Calculated properties

At the r2SCAN level, the (12-1) surface of Mg16Cd7SnTe8Se16 (Pm) shows a surface formation energy of 0.36 J/m2. According to r2SCAN, orthorhombic Ga$_4$Mg$_2$Nd (Immm) (remark: 4f moments left out) has a net spin moment of 0.00 μB per atom. According to r2SCAN, trigonal Nb$_2$CdBa$_3$O$_9$ (P$\bar{3}$m1) has a ΔE$_f$ of -2.97 eV per atom. According to r2SCAN+rVV10, monoclinic PdRhB (P2$_1$/m) has a modulus of rigidity (G) of 61 GPa and an elastic modulus (E) of 167 GPa. According to LDA, the (01-18) surface of TaV2C2 (R-3m) has a work function φ of 4.08 eV. According to r2SCAN+rVV10, the (201) surface plane of orthorhombic La$_4$N$_3$F (Cmmm) has a work function φ of 2.32 eV. At the r2SCAN level, NbWMo (Fmm2) shows a density ρ of 12.58 g/cm3, a decomposition energy (negative if stable) of 47 meV/atom, an atomisation energy per atom of 6.73 eV per atom and a D(E$_F$) of 0.48 per eV per atom. At the an optimally tuned hybrid (PBE-based) level, orthorhombic LuLaO$_3$ shows a tuned short-range exact-exchange mixing parameter of 25.5 % and a Wannier function spread (tuning orbital) of 1.47 Å². At the r2SCAN+rVV10 level, tetragonal NiTe (P4$_2$/m) shows a net spin moment of 0.00 μB per atom. According to r2SCAN+U, triclinic Li$_{12}$Fe$_3$GeH$_4$P$_8$O$_{32}$ (P$\bar{1}$) (remark: the magnetic order is undecided) has a net spin moment of 0.07 μB per atom. At the a search for hops corrected in HSE06 (with a learned potential, which alone relaxed some or all structures) level, tetragonal VGdO$_4$ (I4$_1$/amd) (ion: H, by: interstitial, directions: 3) shows a 3D migration barrier of interstitial H (HSE06) of 0.561 eV. At the r2SCAN level, hexagonal V$_3$Ta$_2$Si (P6$_3$/mmc) shows a ΔE$_f$ of -0.37 eV per atom. According to r2SCAN+D4, orthorhombic BiO$_4$N (Pcca) has a modulus of rigidity (G) of 31 GPa and an elastic modulus (E) of 80 GPa. According to r2SCAN, tetragonal V$_4$TaHf (P4/mmm) has a ΔE$_f$ of -0.01 eV per atom. At the r2SCAN level, the (11$\bar{2}$0) surface plane of hexagonal Sn$_3$ZnZr$_5$ (P6$_3$/mcm) shows a surface formation energy of 1.67 J/m2. At the r2SCAN, at 300 K with vibrations level, corundum-type Nb$_2$Mg$_4$O$_9$ shows a V(300 K) from r2SCAN with phonon contributions of 10.90 Å3/atom. Experimentally, it has a volume of 10.79 Å³/atom (diffraction). According to HSE06, rhombohedral ordered Mg$_{0.8}$Zn$_{0.2}$Se (R3m) has a net spin moment of 0.00 μB per atom. At the r2SCAN+rVV10 level, monoclinic TeSe$_4$ (Cc) shows a density ρ of 4.58 g/cm3, a decomposition energy (negative if stable) of 117 meV/atom and an atomisation energy per atom of 2.55 eV per atom. According to HSEsol, monoclinic Sn$_{16}$Mg$_{16}$As$_{15}$P$_{16}$N (C2) has a calculated band gap E$_g$ of 1.54 eV. At the r2SCAN+rVV10 level, monoclinic CrFeY$_2$O$_6$ (P2$_1$/c) shows a density ρ of 5.77 g/cm3, a decomposition energy (negative if stable) of 6 meV/atom and an atomisation energy per atom of 6.51 eV per atom. According to r2SCAN, orthorhombic InLaO$_3$ has a bulk modulus B$_0$ of 159 GPa. At the QSGW with the vertex level, monoclinic ordered AgGaSe$_{1.5}$S$_{0.5}$ (C2) shows a bandgap E$_g$ (QSGW + vertex) of 2.11 eV and an E$_g$^dir (QSGW + vertex) of 2.11 eV. According to vdW-DF-cx, trigonal BiGeTe$_3$ (P$\bar{3}$1m) has a ΔE$_f$ of -0.13 eV per atom. According to r2SCAN, SrRu2As2 (I4/mmm) has a net spin moment of 0.00 μB per atom. According to r2SCAN, Sc5Zr5Ga6 (Amm2) has a volume of 20.8 Å3/atom. According to derived from a search for surface states (r2SCAN), rhombohedral BiAlO3 (R3c) (remark: a learned potential puts a cut that couldn't be used 0.26 J/m² lower) has a surface-to-bulk band gap ratio (semilocal DFT) of 90 %. According to r2SCAN, cubic Zr$_4$CN$_3$ (Pm$\bar{3}$m) has a bulk modulus B$_0$ of 257 GPa. At the r2SCAN level, the (001) surface plane of tetragonal PbPt$_5$Si (P4/mmm) shows an adsorption energy of the undissociated H$_2$O molecule with the r²SCAN meta-GGA of -0.48 eV. At the HSE06 level, half-Heusler SnPtZr shows a calculated band gap E$_g$ of 1.30 eV. According to r2SCAN, orthorhombic ordered PbZr$_{0.4}$Ti$_{0.6}$O$_3$ (Pmm2) has a volume of 13.7 Å3/atom. At the r2SCAN+rVV10 level, monoclinic Pb$_4$SCl$_6$ (Cm) shows a net spin moment of 0.00 μB per atom. According to r2SCAN, the (010) surface plane of monoclinic WV$_4$Ti (C2/m) has a surface formation energy of 2.61 J/m2.